Computed values

Ba2O6ScTa [#25]; MACE-MPA-0 (machine-learned potential); min. optical phonon freq. at Γ (imag. as negative) -90.90 cm⁻¹
AlFe2Mo [#225], on the lattice of CrFe2Al; DFT (PBEsol); mean nearest-neighbor separation 2.423 Å; average distance from the Mo site to its 8 nearest neighbors 2.423 Å
GeSb2S4 [R3m], +1% uniaxial strain along [0001]; r2SCAN+rVV10; average volume per atom 23.5 Å³ per atom
B2C4Cr23 [#44]; DFT (PBE); calculated gap between occupied and unoccupied bands at the sampled k-points (may overestimate the band gap, reported as 0 below 0.1 eV) 0.00 eV
1T-LiS2V; DFT (PBE) (remark: not the ground state); average volume per atom 15.9 Å³ per atom; vs experiment: volume 15.19 Å³/atom (diffraction)
AlGaInP3 [#156]; DFT (PBEsol); formation energy per atom -0.37 eV/atom
TiBiFe2O6 [R3]; DFT (PBE); length of lattice vector a 5.334 Å; lattice parameter c 14.36 Å; crystallographic density D_x 6.543 g/cc; mean nearest-neighbor separation 1.998 Å
ordered W0.5Mo0.5N [#164]; PET-OMat-S (machine-learned potential) (remark: without LO-TO splitting); highest optical phonon frequency at Γ 571 cm⁻¹
ordered InTe0.5Se0.5, sheet, +0.75% biaxial strain in its plane; r2SCAN meta-GGA (remark: doubtful); ionization energy 5.73 eV
LuNi5 [#191], +1.12% shear strain between [0001] and [11-20]; RPBE; net magnetization 0.28 μB per atom
rock-salt EuS [#225]; DFT (PBE) (remark: doubtful); density of states within about 0.2 eV of the Fermi energy 0.726 states/eV per atom; spin polarization near the Fermi level 82.94 %
PtCrSTe [R3m]; rev-vdW-DF2; net magnetization 0.59 μB per atom